Computed values

N₃TaW₂ (C2/m, #12), external pressure of 7.5 GPa by GGA-PBE -> lattice parameter a 5.407 Å, lattice parameter b 9.352 Å, lattice parameter c 5.183 Å, theoretical density 15.80 g/cm3, nearest-neighbor distance averaged over all atoms 2.145 Å, average distance from the W site to its 6 nearest neighbors 2.206 Å
NbP (P6̄m2, #187), (0001) plane strained biaxially by +0.5% by GGA-PBE (remark: without LO-TO splitting) -> highest-frequency Γ mode without LO–TO splitting 356 cm-1; vs experiment: unstrained NbP (non-centrosymmetric body-centred tetragonal (NbAs type), I41md): highest zone-centre phonon = 389.2 cm⁻¹ (single crystal, 300 K, polarized micro-Raman)